{"formula": "CoPd", "sg": "P-6m2", "xc": "WC", "net magnetic moment μ [Bohr magnetons per atom]": 1.1, "observed": "CoPd (alloy, Fm-3m): saturation moment per atom = 1.165 μB (magnetic induction)"}
{"formula": "KEuHfWO6", "sg": "F-43m", "xc": "LAK", "net magnetic moment μ [Bohr magnetons per atom]": 0.7}